Simulation summary

formula; symmetry; case; functional; result; expt.
YBiSeS2; R3m; -; rev-vdW-DF2; V/N 26 Å³ per atom; -
TaWSe4; No. 164; -; r²SCAN+D4; net magnetization 0.0 μ_B/atom; -
BiZnO3; R3; (10-14) surface; DFT-r2SCAN; specific surface energy 0.6 J/m²; -
RbBa2Sr2Ca2H5S4; No. 68; site: Sr; r²SCAN+U ΔSCF, scaled to measurement; estimated E_abs (Ce³⁺, lowest 4f→5d) 2.97 eV; -
NaBa2BiSe; No. 194; -; DFT-r2SCAN; V/N 37 Å³ per atom; -
Li7TaO6; No. 2; -; DFT-HSE06; calculated bandgap energy 6.2 eV; -
ordered ZrVGe0.75Si0.25; No. 59; -; DFT-r2SCAN; "crystal density 6.71 g/cc; formation energy with respect to competing phases 1 meV atom⁻¹; cohesive energy (E_coh) 5.58 eV atom⁻¹; total density of states (TDOS) at EF 0.43 per eV per atom"; -
YWO4; P2/c; -; DFT-r2SCAN; E_f -3.0 eV atom⁻¹; -
Ga7As5Se3; P213; -; r²SCAN+rVV10; E_f -0.5 eV atom⁻¹; -
BaB2O4; Aea2; -; r²SCAN+rVV10; bulk elastic modulus 68 GPa; BaB2O4 (β, R3): bulk modulus = 60.6 GPa
SrPdC4; No. 191; -; DFT-r2SCAN; V/N 15 Å³ per atom; -
KBaScMoO6; F-43m; -; HSEsol; E_f -2.8 eV atom⁻¹; -
Ni6Cu3GaSi2; No. 164; -; DFT-r2SCAN; "rigidity modulus 79 GPa; Young's modulus 209 GPa"; -
KTaSe2; P63/mmc; -; r²SCAN+rVV10; bulk elastic modulus 70 GPa; -
SrCo7F16; P1; -; r²SCAN+U; E_f -2.5 eV atom⁻¹; -
KMgBi; No. 129; temperature: 300; DFT-r2SCAN; c-axis phonon thermal conductivity κph at room temperature (Boltzmann transport equation, r²SCAN meta-GGA) 1.03 W/(m·K); thermal conductivity = 0.929 W/(m K) (single crystal, along c, 300 K, steady-state heater and sink)